First-principles data

r²SCAN predicts that CaPtGa2 (space group Cmcm) has a volume of 19.1 Å^3/atom.
HSE06 predicts that weberite-type calcium pyroantimonate has a volume of 12.7 Å^3/atom. In the lab, Ca2Sb2O7 (Fd-3m) shows a volume of 12.27 Å³/atom (diffraction).
r²SCAN predicts that Ir5Mn3 (space group Cmmm) has a volume of 13.8 Å^3/atom.
r²SCAN+rVV10 gives Pa2VS6 (space group P21/c) a volume of 20.1 Å^3/atom.
r²SCAN+rVV10 predicts that Sc2PbP (space group R-3m) has a volume of 22.0 Å^3/atom.
HSE06 predicts that Sc2MgTe4 (space group C2/m) has a volume of 29.5 Å^3/atom.
r²SCAN gives Mo5CrY36O72 (space group P-1) a volume of 13.4 Å^3/atom.
PBEsol predicts that ScGe3 (space group Cmcm) has a volume of 17.9 Å^3/atom.
r²SCAN predicts that ZrSc3BN3 (space group Pm-3m) has a volume of 12.2 Å^3/atom.
r²SCAN0 gives SnSr7Ba24O32 (space group R3m) a volume of 20.2 Å^3/atom.
r²SCAN+rVV10 predicts that pyrite-type rhodium ditelluride has a volume of 22.6 Å^3/atom. In the lab, it shows a volume of 22.27 Å³/atom (diffraction).
r²SCAN+rVV10 predicts that SbAsSe3 (space group P21/c) has a volume of 27.6 Å^3/atom.